DFT results

[LDA] stannite CZTSe, -1.6% equibiaxial strain in (001): ΔE vs. the undeformed cell = 2.794 meV atom⁻¹, direction-averaged in-plane stress σ_ip (positive for tension) = -1.269 GPa
[PBE] ordered Sc₀.₇₅In₀.₂₅N in Cmmm, +1.2% equibiaxial strain in (001): V/N = 12.1 Å3/atom
[PBEsol] Ti₂FeMnO₆ in R3: net magnetization = 0.10 μB per atom
[PBE] fluorite-type cobalt disilicide in Fm-3m: V/N = 12.8 Å3/atom [experiment: volume = 12.87 Å³/atom (diffraction)]
[LAK] Ca₂SbVO₆ in P2₁/c (remark: doubtful: it includes the strain energy of another functional's geometry): formation energy = -2.72 eV atom⁻¹
[r2SCAN+rVV10] Re₂KS₆ in Fd-3m: V/N = 25.2 Å3/atom
[PBEsol] ordered In₀.₅Ga₀.₅S, two-dimensional (2D) nanosheet: valence band maximum below the vacuum level = 6.38 eV
[bond-order (force field)] ordered Cd₀.₅Zn₀.₅Te in P3m1, -2.4% (0001) biaxial strain, out-of-plane dimension fixed: lowest zone-centre optic mode frequency (negative when imaginary) = 61.54 cm^-1
[LDA] cubic SRO: net magnetization = 0.14 μB per atom [experiment: SrRuO3 (Pnma): net moment = 0.324 μB/atom (roughly, extrapolated to 0 K, by SQUID magnetometry, on a single crystal)]
[PBE] Ga3AsSb2 in Imm2, -2.4% uniaxial strain along [100]: lowest zone-centre optic mode frequency (negative when imaginary) = 53.51 cm^-1
[PBE0@PBE] alpha-silicon nitride, +0.8% equibiaxial strain in (0001): theoretical electronic band gap = 6.71 eV [experiment: unstrained Si3N4 (P31c): optical gap = 5.6 eV (powder, diffuse reflectance edge)]
[PBE] Bi₂Ag₃SbS₆ in P-3m1, at a pressure of 6 GPa: V/N = 20.5 Å3/atom
[PBE] BaSrHf2O6 in P4/mmm, P4/mmm order with 67% unlike pairs (remark: doubtful: it includes the strain energy of another functional's geometry): configurational energy relative to the ordered P4/mmm structure containing 33% unlike pairs = 1.686 meV atom⁻¹
[GW (G0W0@LDA)] cubic cesium germanium iodide in Pm-3m: theoretical electronic band gap = 1.07 eV [experiment: CsGeI3 (R3m): band gap = 1.53 eV]
[HSE06@PBE] ordered Sn₀.₁₂₅Si₀.₈₇₅ in P-43m, uniaxial strain ε = +0.5% along [110]: theoretical min. direct gap = 0.709 eV
[PBE] L21 AlFeCo₂: V/N = 11.6 Å3/atom
[r2SCAN] VPt2Se6, sheet (remark: doubtful: it includes the strain energy of another functional's geometry): formation energy = -0.51 eV atom⁻¹
[PET-OMat-S (machine-learned potential)] Co₆WTi in P-6m2: V/N = 11.5 Å3/atom
[r2SCAN] ordered InP₀.₈As₀.₂ in I-4: lowest zone-centre optic mode frequency (negative when imaginary) = 71.08 cm^-1
[PET-MAD-S 1.6+D3(BJ) (machine-learned potential)] ScInN2 in R-3m, -1.2% uniaxial strain along [1-100]: lowest zone-centre optic mode frequency (negative when imaginary) = 158.7 cm^-1
[LDA] SiO₂ (silica) in I4₁/amd (remark: doubtful: it includes the strain energy of another functional's geometry): relative energy vs. the Cm polymorph = 40.30 meV atom⁻¹
[PET-OMat-S (machine-learned potential)] ThBi2 in P4/nmm, at 1 GPa (remark: without LO-TO splitting): highest-frequency Γ mode without LO–TO splitting = 112 cm^-1
[PBEsol] AlZnMn₂ in P4/mmm: lattice constant a = 2.706 Å, c-axis lattice parameter = 6.973 Å, density = 6.575 g/cm3, mean nearest-neighbour (NN) spacing = 2.588 Å, minimum first-shell coordination distance d_min of Mn = 2.588 Å, longest center-to-vertex distance in the Mn coordination polyhedron = 2.706 Å
[PBEsol] rock-salt thallium bromide in Fm-3m: bulk elastic modulus = 21 GPa [experiment: TlBr (Pm-3m): bulk modulus = 22.4 GPa (adiabatic)]